Experiment gives unstrained LaAlO3 (Pm-3m) a volume of 11.08 Å³/atom (diffraction). At the PET-OMat-S (machine-learned potential) level, cubic LaAlO3 (space group Pm-3m) (+1% biaxial strain in the (111) plane) shows a cell volume per atom of 11.2 Å³ per atom.
At the rev-vdW-DF2 level, rhombohedral Ge1 S2 Sn1 (space group R3m) shows a cell volume per atom of 23.2 Å³ per atom.
When unstrained ZnS (P63mc) is measured, the volume is 19.81 Å³/atom (diffraction). At the Stillinger-Weber (force field) level, 2H-ZnS (+3% uniaxial deformation along [1-100]) shows a cell volume per atom of 19.9 Å³ per atom.
According to LDA, Pb2HfTiO6 (space group P4mm) (started as P4mm) has a cell volume per atom of 13.0 Å³ per atom.
According to PBE+D3(BJ), HfSnSe3Te (space group Cm) (+2% biaxial strain in the (100) plane) has a cell volume per atom of 27.3 Å³ per atom.
According to PBEsol, trigonal Cr1 N4 Ru2 V1 (space group P3m1) has a cell volume per atom of 8.9 Å³ per atom.
At the PET-MAD-S 1.6 (machine-learned potential) level, trigonal In1 N2 Sc1 (space group P3m1) shows a cell volume per atom of 11.9 Å³ per atom.
At the Stillinger-Weber (force field) level, orthorhombic Cd4 S1 Se2 Te1 (space group Pmm2) (+3% uniaxial deformation along [100]) shows a cell volume per atom of 28.8 Å³ per atom.
At the PBE level, cubic Co3 Mn1 (space group Pm-3m) ((001)-plane biaxial strain: -0.5%) (remark: doubtful) shows a cell volume per atom of 10.3 Å³ per atom.
At the PBEsol level, trigonal Al1 As6 Ga4 In1 (space group P3m1) (-0.5% uniaxial deformation along [0001]) shows a cell volume per atom of 23.5 Å³ per atom.
According to MACE-MPA-0+D3(BJ) (machine-learned potential), orthorhombic Pd3 Rb2 Se4 (space group Fddd) ((001)-plane biaxial strain: -1.5%) has a cell volume per atom of 25.6 Å³ per atom.
At the PBEsol level, monoclinic Se1 Te8 (space group C2) shows a cell volume per atom of 31.1 Å³ per atom.